Simulation summary

Formula & Symmetry & System & observed & Method & Remark & Result \\
\hline
tetragonal CuO (copper oxide) & P4$_{2}$/mmc & +0.75% (001) biaxial strain & unstrained CuO (C2/c): density = 6.35 g/cm³ (298 K) & PBE & - & lattice constant a 2.975 Å; lattice constant c 5.133 Å; density 5.817 g/cm³; mean distance to the nearest neighbour 1.964 Å; shortest distance from Cu to its first shell of neighbours 1.964 Å; longest distance from Cu to its first shell of neighbours 1.964 Å \\
rhombohedral Rb$_{4}$Fe$_{3}$HgF$_{12}$ (rubidium iron mercury fluoride) & R$\bar{3}$m & - & - & PBE+U & - & lattice constant a 6.295 Å; lattice constant c 30.75 Å \\
Mo4Re & C2/m & +0.5% biaxial strain in the (001) plane & - & PBEsol & doubtful & energy relative to the unstrained cell 0.995 meV/atom \\
MgZnSiO4 & I212121 & - & - & PBEsol & - & lattice constant a 6.514 Å; lattice constant b 6.830 Å; lattice constant c 7.132 Å; density 3.804 g/cm³; mean distance to the nearest neighbour 1.739 Å; shortest distance from Si to its first shell of neighbours 1.644 Å \\
AlScTa2O8 & P2 & - & - & PBE & doubtful: it includes the strain energy of another functional's geometry & formation energy -3.06 eV/atom \\
shandite-type In$_{2}$Co$_{3}$S$_{2}$ & - & - & - & PBE & - & density of states within about 0.2 eV of the Fermi level 0.700 states/eV per atom \\
tetragonal Th-Ga compound Th$_{2}$Ga & I4/mcm & - & - & r2SCAN & - & lowest optical phonon at the zone centre (negative if imaginary) 47.28 cm⁻¹ \\
MgZn4S5 & R3m & +1.5% biaxial strain in the (0001) plane & - & PBEsol & - & lattice constant a 3.880 Å; lattice constant c 46.61 Å; density 3.657 g/cm³; mean distance to the nearest neighbour 2.337 Å; shortest distance from S to its first shell of neighbours 2.324 Å; longest distance from S to its first shell of neighbours 2.454 Å \\
AlSi2Se6 & C222 & - & - & revPBE & - & theoretical band gap 0.00 eV \\
trigonal GaSrGeH & P3m1 & - & - & PBE & - & density 4.834 g/cm³; lattice constant a 4.265 Å; lattice constant c 5.037 Å; mean distance from the Sr site to its 3 nearest neighbours 2.499 Å \\
tetragonal TlSe (thallium selenide) & I4/mcm & - & - & r2SCAN & - & volume 27.9 Å³/atom \\
SnS (tin sulfide) & - & isolated sheet, uniaxial strain of +3.2% parallel to the shortest primitive vector & - & PET-OMat-S (machine-learned potential) & - & lowest optical phonon at the zone centre (negative if imaginary) 42.32 cm⁻¹ \\
NaSbTe2 & R-3m & +1.2% uniaxial strain along [0001] & - & LDA & - & mean electron effective mass 0.13 m_e \\
tetragonal InAlSb$_{2}$ (indium aluminum antimonide) & I$\bar{4}$2d & +3% (001) biaxial strain & - & PET-MAD-S 1.6+D3(BJ) (machine-learned potential) & - & energy relative to the unstrained cell 10.52 meV/atom; mean in-plane stress, positive in tension 1.748 GPa \\
cubic BaZrO$_{3}$ (barium zirconium oxide) & Pm$\bar{3}$m & in the unit cell of BaTiO$_{3}$ & unstrained BaZrO3 (perovskite, Pm-3m): band gap = 5.0 eV (powder, optical spectroscopy) & PW91 & - & theoretical band gap 3.42 eV \\
Al1 Lu2 O6 Ti1 & Fm-3m & - & - & PBEsol & doubtful & density of states within about 0.2 eV of the Fermi level 0.406 states/eV per atom \\